Computed values

Pb2TiHfO6 (Amm2)
functional: PBEsol
remark: doubtful
volume: 13.2 Å^3/atom

Al4P3As (P-4m2), +1.5% biaxial strain in the (001) plane
functional: PET-OMat-S+D3(BJ) (machine-learned potential)
volume: 21.1 Å^3/atom

Cs2YAgCl6 (P4/mmm), P4/mmm atomic arrangement with 67% mixed pairs
functional: PET-OMat-S+D3(BJ) (machine-learned potential)
volume: 31.0 Å^3/atom

Ba2HfTiSe6 (P-3m1), uniaxial [0001] strain of +2%
functional: MACE-MPA-0 (machine-learned potential)
volume: 28.7 Å^3/atom

CrSbS3 (P3m1)
functional: rev-vdW-DF2
volume: 22.5 Å^3/atom

PbSiSb2 (R3m)
functional: vdW-DF-C09
volume: 34.7 Å^3/atom

cubic AlSb
functional: PET-OMat-S (machine-learned potential)
volume: 30.2 Å^3/atom
lab value: volume 28.86 Å³/atom (diffraction)

Co2NiSi6 (P-3m1)
functional: vdW-DF-cx
volume: 12.9 Å^3/atom

Cs2AgBiCl6 (P4/mmm), under 6 GPa pressure
functional: PBE
volume: 28.2 Å^3/atom
lab value: Cs2AgBiCl6 (Fm-3m) at ambient pressure: volume 31.43 Å³/atom (293 K, diffraction)

diamond cubic Si
functional: MS2
volume: 20.1 Å^3/atom
lab value: volume 20.02 Å³/atom (298 K, diffraction)

CdSn4SeTe4 (I4mm)
functional: PET-MAD-S 1.6 (machine-learned potential)
volume: 30.7 Å^3/atom

SnGeSi8 (R3m), biaxially strained by +0.75% in the (0001) plane
functional: GFN1-xTB (tight binding)
volume: 23.3 Å^3/atom

ZrNbN2 (I41/amd)
functional: LDA
volume: 11.0 Å^3/atom

B2NSb (C2/m)
functional: rev-vdW-DF2
volume: 12.9 Å^3/atom

Y2IrNi (Fm-3m)
functional: PET-OMat-S (machine-learned potential)
volume: 19.8 Å^3/atom

Sb2S2Te (I4_1md)
functional: rev-vdW-DF2
volume: 29.8 Å^3/atom